According to LDA, CsMnBr3 (P63/mmc) has a bulk modulus K of 22 GPa.
At the optB86b-vdW level, Zn₂MoO₄(TeO₃) (#4) shows a calculated direct gap E_g^dir of 3.37 eV.
Experimentally, MgTa2O6 (P42/mnm) has a volume of 11.38 Å³/atom (diffraction). According to r2SCAN+D3, trirutile magnesium tantalate has a V/N of 11.3 Å3/atom.
At the PBE0 level, Rb3Ti3O(PO4)3(P2O7) (Pca21) shows a formation energy from the elements of -2.67 eV atom⁻¹.